Calculated properties

formula	symmetry	case	functional	remark	result	measured
tetragonal Sr2Pt7AlP3	I-4m2, #119	-	DFT-r2SCAN	-	net magnetization 0.00 Bohr magnetons per atom	-
orthorhombic Cu3Ge	-	-	DFT-r2SCAN	-	shear modulus G 52 GPa; Young's modulus (Y) 139 GPa	-
rhombohedral ordered ScSe0.8S0.2	R-3m, #166	-	r2SCAN+rVV10	-	E_f -1.90 eV per atom	-
tetragonal Nb4CoSi	P4/mcc, #124	(211) face	DFT-r2SCAN	on (211), with the saddle 2.31 eV below the gas	E_a(N2(g) dissociative adsorption, r2SCAN) 0.00 eV	-
monoclinic ZnSiAsP	Cc, #9	(11-1) face	DFT-r2SCAN	-	specific surface energy 0.96 J/m^2	-
VO2(B)	C2/m	-	r2SCAN+U	-	cell volume per atom 11.4 Å³ per atom	volume 11.42 Å³/atom (diffraction)
cubic PaB12	Fm-3m, #225	-	r2SCAN+rVV10	-	cell volume per atom 8.1 Å³ per atom	-
rhombohedral ordered Sr0.5Ca3.5Ta6O19	R3, #146	-	r2SCANh	-	net magnetization 0.00 Bohr magnetons per atom	-
Y2AgCd	P4/mmm	-	DFT-r2SCAN	-	theoretical density 6.62 g/cm3; energy relative to competing phases 5 meV per atom; energy of cohesion 3.40 eV per atom; density of states at the Fermi level 0.73 per eV per atom	-
tetragonal LiBaCa2	P4mm, #99	-	DFT-r2SCAN	the magnetic order is undecided	net magnetization 0.07 Bohr magnetons per atom	-
rhombohedral Ce2Mn2Co15	R-3m, #166	-	DFT-r2SCAN	-	theoretical density 8.58 g/cm3; energy relative to competing phases 15 meV per atom; energy of cohesion 4.56 eV per atom; density of states at the Fermi level 0.76 per eV per atom	-
rhombohedral Mn3PdO8	R-3m, #166	-	r2SCAN+U+rVV10	-	bulk modulus K 80 GPa	-
tetragonal Sc4TiN5	I4/mmm, #139	(001) face	DFT-r2SCAN	on the first side of (001), next to N and Sc	activation barrier E_a for H2(ads) dissociation calculated with the r2SCAN functional 0.64 eV; E_a(H2(g) dissociative adsorption, r2SCAN) 0.567 eV; dissociative chemisorption energy of H2 with fragments on neighbouring sites at the r²SCAN level 0.48 eV; energy of the H2 dissociation transition state with the r2SCAN functional 0.57 eV	-
cubic SrAcZn2	Fm-3m, #225	-	DFT-r2SCAN	-	shear modulus G 24 GPa; Young's modulus (Y) 60 GPa	-
orthorhombic ScNiGa2	Cmcm, #63	(170) face, without spin polarization	DFT-r2SCAN	-	E_vac − E_F 3.66 eV	-
tetragonal Ag3Hg2In3Te8	P-4, #81	(110) face	r2SCAN+rVV10	-	specific surface energy 0.36 J/m^2	-
Sr15Cu8GaIr8O48	P1	-	r2SCAN+U	-	bulk modulus K 115 GPa	-
tetragonal YAu2	I4/mmm, #139	-	r2SCAN+rVV10	-	net magnetization 0.00 Bohr magnetons per atom	-
hexagonal Cs6K7	P63/mmc, #194	-	r2SCAN+rVV10	-	average vacancy-set energy 0.34 eV	-
Sr2NbO4	Cmce	-	DFT-r2SCAN	-	shear modulus G 62 GPa; Young's modulus (Y) 161 GPa	-
cubic CdSe	F-43m, #216	-	the study of doping limits (r2SCAN+rVV10, against HSE06's band edges)	-	n-type doping limit below the CBM -0.89 eV; lowest Fermi level attainable by p-type doping, referenced to the VBM -0.18 eV	-
stannite Cu2BeSnS4	-	-	DFT-HSE06	-	net magnetization 0.00 Bohr magnetons per atom	-
tetragonal SrAgSF	P4/nmm, #129	-	r2SCAN+rVV10	-	theoretical density 5.53 g/cm3; energy relative to competing phases -28 meV per atom; energy of cohesion 4.57 eV per atom	-
Ge4SbSe5	Immm	-	r2SCAN+rVV10	-	cell volume per atom 22.7 Å³ per atom	-